Simulation summary

BVSe4 (Cmmm), at 15 GPa / PBEsol / DOS within ~0.2 eV of E$_{F}$ 0.482 states/eV per atom / spin polarization near the Fermi level 27.19 % / max. atomic spin moment m$_{s}$ 0.380 Bohr magnetons
InTe (Pnnm) / PBEsol (remark: without LO-TO splitting) / highest-frequency Γ mode without LO–TO splitting 180 cm^-1
Cs2ClBr (R-3m) / PBEsol / formation energy -1.95 eV/atom
greenockite (cadmium(II) sulfide) / PET-OMat-S+D3(BJ) (machine-learned potential) / average volume per atom 25.2 Å3/atom [lab value: volume 25.12 Å³/atom (diffraction)]
MoWS$_{4}$ (P$\bar{6}$m2), biaxially strained by -0.8% in the (0001) plane / optB88-vdW / electron effective mass m* 0.58 m_e
AgCu$_{5}$Sn$_{2}$ (Pm), +1.5% uniaxial strain parallel to [100] / LDA / DOS within ~0.2 eV of E$_{F}$ 0.263 states/eV per atom / strain energy 0.487 meV/atom / uniaxial stress σ (positive in tension) 0.882 GPa
SrFe$_{2}$HfO$_{6}$ (R3) / r²SCAN / max. atomic spin moment m$_{s}$ 3.976 Bohr magnetons
Zn$_{5}$Se$_{2}$Te$_{3}$ (R3m), biaxially strained by -1% in the (10$\bar{1}$0) plane / SevenNet-0+D3(BJ) (machine-learned potential) / average volume per atom 25.7 Å3/atom
W$_{3}$MoS$_{4}$Se$_{4}$ (P$\bar{6}$m2) / PBE+D3(BJ) / calculated bandgap energy 0.84 eV
Cr$_{2}$SbBr$_{2}$I (Pmm2) / rev-vdW-DF2 / average volume per atom 26.5 Å3/atom
PtPdNi$_{2}$Si$_{4}$ (Pm) / RPBE / average volume per atom 14.0 Å3/atom
Sn$_{2}$SeTe (P4/mmm), constrained to the Ge$_{2}$SeTe lattice / MACE-MPA-0 (machine-learned potential) (remark: without LO-TO splitting) / highest-frequency Γ mode without LO–TO splitting 170 cm^-1